* SrGe (#11): hybrid DFT (HSE06) D(E) averaged from about 0.4 eV below to about 0.4 eV above E_F 0.296 states/eV per atom
* LiZrCu4 (#216): LAK (remark: doubtful: it includes the strain energy of another functional's geometry) ΔE_f -0.05 eV/atom
* CsCl-type H4NF, +1.5% shear strain between [110] and [001]: hybrid DFT (HSE06) (remark: without LO-TO splitting) highest optical phonon frequency at Γ 3222 1/cm; vs experiment: unstrained H4NF (P63mc): highest zone-centre phonon = 2876 cm⁻¹ (powder, Raman spectroscopy)
* FeIn (#191): HISS magnetic moment 1.34 Bohr magnetons per atom
* CdNbNi2 (#123): hybrid DFT (HSE06) volume 14.4 Å^3/atom
* MgCu2GeSe3Te (Cm): rVV10 theoretical bandgap energy 0.00 eV
* InAlPAs (Pmm2): PET-MAD-S 1.6 (machine-learned potential) lowest Γ-point phonon frequency excluding acoustic modes (imaginary reported as negative) 51.13 1/cm
* InGa3NAs3 (#6), +3% biaxial strain in the (010) plane, other dimensions held: DFT (LDA) D(E) averaged from about 0.2 eV below to about 0.2 eV above E_F 0.082 states/eV per atom, total energy per atom referenced to zero strain 21.74 meV/atom, mean in-plane stress σ_∥ (positive = tensile) 5.337 GPa